First-principles data

* BaSnF4 (P4/nmm), -0.8% biaxial strain in the (001) plane: PBE+D3(BJ) lattice constant a 4.360 Å, lattice constant c 10.99 Å, density 5.280 g/cm³, mean distance to the nearest neighbour 2.341 Å, shortest distance from Sn to its first shell of neighbours 2.101 Å, longest distance from Sn to its first shell of neighbours 2.275 Å; vs measured: unstrained BaSnF4 (tetragonal ordered fluorite-type, P4/nmm): a = 4.354 Å (powder, diffraction); unstrained BaSnF4 (tetragonal, P4/nmm): density 5.15 g/cm³ (X-ray density)
* Zr₂TiSiO₈ (Cmmm, No. 65): DFT-PBE lattice constant a 6.559 Å, lattice constant b 6.651 Å, lattice constant c 6.147 Å, density 4.785 g/cm³, mean distance to the nearest neighbour 1.904 Å
* ScInGaN3 (Imm2), -2.4% biaxial strain in the (001) plane: DFT-PBEsol lattice constant a 3.296 Å, lattice constant b 3.307 Å, lattice constant c 14.73 Å, density 5.615 g/cm³, mean distance to the nearest neighbour 2.029 Å, shortest distance from Ga to its first shell of neighbours 1.970 Å
* FeGa₂Al₄ (Cmcm, No. 63): DFT-PBE lattice constant a 7.446 Å, lattice constant b 6.511 Å, lattice constant c 8.876 Å
* InGa₂N₂Sb (Imm2, No. 44), +2% equibiaxial strain in (001): DFT-PBEsol lattice constant a 3.249 Å, lattice constant b 12.42 Å, lattice constant c 5.178 Å, density 6.424 g/cm³, mean distance to the nearest neighbour 2.170 Å, shortest distance from Ga to its first shell of neighbours 1.917 Å
* alpha-stannous sulfide (Pnma, No. 62), under uniaxial strain of -0.5% in the [001] direction: rev-vdW-DF2 lattice constant a 11.36 Å, lattice constant b 4.034 Å, lattice constant c 4.295 Å, density 5.089 g/cm³, mean distance to the nearest neighbour 2.646 Å, shortest distance from S to its first shell of neighbours 2.646 Å; vs measured: SnS (Pnma): a = 11.32, b = 4.05, c = 4.242 Å (diffraction, on the paper's own axes); unstrained SnS (Pnma): density 5.27 g/cm³
* tellurium-I: DFT (LDA) lattice constant a 4.255 Å, lattice constant c 5.917 Å, density 6.853 g/cm³, mean distance to the nearest neighbour 2.893 Å; vs measured: a = 4.457, c = 5.927 Å (hexagonal), density 6.24 g/cm³ (hexagonal-rhombohedral, 293 K)
* β-LiAl (Fd-3m): DFT-r2SCAN lattice constant a 6.329 Å, density 1.778 g/cm³, mean distance to the nearest neighbour 2.740 Å; vs measured: a = 6.36 Å (B32 (NaTl type)), density 1.725 g/cm³ (δ, cubic)